DFT results

When RuRhNiAg (space group Cmm2) is calculated with HSE12s, the N(E) within ~0.2 eV of E$_{F}$ is 0.672 states/eV per atom and the average electron speed at the Fermi level is 5.456 10⁵ m/s.
When PtHfSe$_{2}$Te$_{2}$ (space group P$\bar{3}$m1) is calculated with RPA@r²SCAN, the formation energy from the elements is -0.6 eV/atom.
When Al$_{5}$Cr$_{2}$V$_{2}$ (space group Immm) (+1% (001) biaxial strain) is calculated with rVV10, the N(E) within ~0.2 eV of E$_{F}$ is 0.828 states/eV per atom, the degree of spin polarisation around E$_{F}$ is -0.08 %, the largest on-site spin moment is 1.265 μB, the strain energy E$_{s}$ is 2.521 meV/atom and the mean in-plane normal stress in the tension-positive convention is 2.700 GPa.
We ran DFT (LDA) on Pd$_{6}$PtCoSi$_{8}$ (space group Pm) and found that its N(E) within ~0.4 eV of E$_{F}$ is 0.266 states/eV per atom.
We ran rVV10 on C$_{18}$H$_{14}$N$_{2}$S$_{4}$ (space group P2$_{1}$/c) and found that its calculated band gap E$_{g}$ is 2.1 eV.
We ran hybrid DFT (HSE06) on CrBaPO$_{6}$ (space group P312) and found that its magnetic moment is 0.1 μB/atom.
When LaZnGa (space group C2/m) is calculated with PET-OMat-S (machine-learned potential), the lowest optical phonon frequency at Γ (imaginary shown as negative) is 62.91 1/cm.
We ran DFT (r2SCAN) on Cu$_{3}$Pt$_{2}$ (space group R$\bar{3}$m) and found that its N(E) within ~0.2 eV of E$_{F}$ is 0.424 states/eV per atom.
We ran PBEsol+DMFT on AlAgCo$_{2}$ (space group P4/mmm) and found that its largest persistent d-electron local moment in the paramagnet is 0.885 μB, its maximum short-time (τ = 0) d-shell moment is 1.568 μB and its quasiparticle mass enhancement is 2.704.
We ran hybrid DFT (HSE06) on Pd$_{2}$HfO$_{6}$ (space group P$\bar{3}$1m) and found that its formation energy from the elements is -1.4 eV/atom.
We ran TASK on CsRbNaAs (space group P63mc) (at 1 GPa) and found that its CBM effective mass is 0.29 m0.
We ran DFT-PBEsol on AlNbF$_{3}$ (space group Pm$\bar{3}$m) and found that its N(E) within ~0.2 eV of E$_{F}$ is 1.198 states/eV per atom.
We ran OFR2 on Ir$_{2}$MoCr (space group P2/m) and found that its mean atomic volume is 14 Å³/atom.
We ran DFT-PBEsol on K$_{4}$Na$_{2}$SbBi (space group P$\bar{6}$m2) (remark: without LO-TO splitting) and found that its highest-frequency Γ mode without LO–TO splitting is 154 1/cm.
When MgLa2MnO6 (space group R-3) is calculated with r²SCAN+rVV10, the mean atomic volume is 12 Å³/atom.
We ran PET-OMat-S (machine-learned potential) on Sn$_{4}$Ag$_{3}$Co$_{5}$Zr$_{4}$ (space group P$\bar{4}$3m) (remark: without LO-TO splitting) and found that its highest-frequency Γ mode without LO–TO splitting is 212 1/cm.
When Pb$_{6}$ZnBa (space group P4/mmm) is calculated with HISS+SOC, the N(E) within ~0.2 eV of E$_{F}$ is 0.360 states/eV per atom.
When Ga$_{2}$In$_{4}$Se$_{5}$S (space group P3m1) is calculated with DFT (LDA), the CBM effective mass is 0.09 m0.
We ran PET-OMAD-S (machine-learned potential) on MoHf$_{4}$ (space group R$\bar{3}$m) and found that its formation energy from the elements is 0.0 eV/atom.
We ran rev-vdW-DF2 on GaPd$_{6}$Mg (space group P4/mmm) and found that its calculated band gap E$_{g}$ is 0.0 eV.
When VRuIrSi3 (space group Pmm2) is calculated with RPA@r²SCAN, the formation energy from the elements is -0.3 eV/atom.
We ran DFT (r2SCAN) on C15 uranium dialuminide (uniaxial strain ε = +0.8% along [001]) and found that its N(E) within ~0.2 eV of E$_{F}$ is 1.437 states/eV per atom, its degree of spin polarisation around E$_{F}$ is 59.58 % and its largest on-site spin moment is 2.429 μB.
We ran hybrid DFT (HSE06) on CdZn2Se3 (space group P3m1) and found that its calculated band gap E$_{g}$ is 1.7 eV.
Experiment gives C2ZnN2 (phase not stated) a density of 1852 kg/m³ (298 K). We ran HSE06+D3 on C$_{2}$ZnN$_{2}$ (space group I$\bar{4}$2d) and found that its ρ is 1.858 g/cm^3, its average nearest-neighbor distance ⟨d$_{NN}$⟩ is 1.320 Å, its a is 8.983 Å, its cell parameter along the c axis is 10.40 Å and its Zn-site bond length averaged over the 2 nearest neighbours is 1.980 Å.
When BiAu$_{2}$Sr$_{2}$ (space group Cmmm) is calculated with DFT (r2SCAN), the formation energy from the elements is -0.9 eV/atom.
We ran rev-vdW-DF2 on PtHfS$_{4}$ (space group P1) (P = 3 GPa) and found that its calculated band gap E$_{g}$ is 0.5 eV.
When C$_{42}$H$_{24}$N$_{16}$Se$_{2}$ (space group P$\bar{1}$) is calculated with rVV10, the N(E) within ~0.4 eV of E$_{F}$ is 0.071 states/eV per atom, the VRH shear modulus G is 5.15 GPa, the E$_{VRH}$ is 13.77 GPa and the ν$_{H}$ is 0.338.
We ran SevenNet-l3i5 (machine-learned potential) on Pb$_{5}$CoGd (space group P4/mmm) and found that its mean atomic volume is 27 Å³/atom.
In the lab, unstrained CuAu (P4/mmm) shows a volume of 14.39 Å³/atom (diffraction). We ran SG4 on CuAu (space group Pm$\bar{3}$m) (-1.2% (001) biaxial strain) and found that its mean atomic volume is 14 Å³/atom.
When Ir$_{2}$Ru$_{4}$Zr$_{3}$Hf$_{3}$ (space group P4/mmm) is calculated with SevenNet-l3i5 (machine-learned potential), the formation energy from the elements is -0.8 eV/atom.
When Sn$_{3}$SiS$_{4}$Se$_{4}$ (space group P2/m) is calculated with GW (G0W0@r²SCAN), the calculated band gap E$_{g}$ is 1.6 eV.
When Ca6HfS8 (space group Fm-3m) (+3% uniaxial strain along [111]) is calculated with SOGGA11-X, the calculated E$_{g}$ (direct) is 5.065 eV.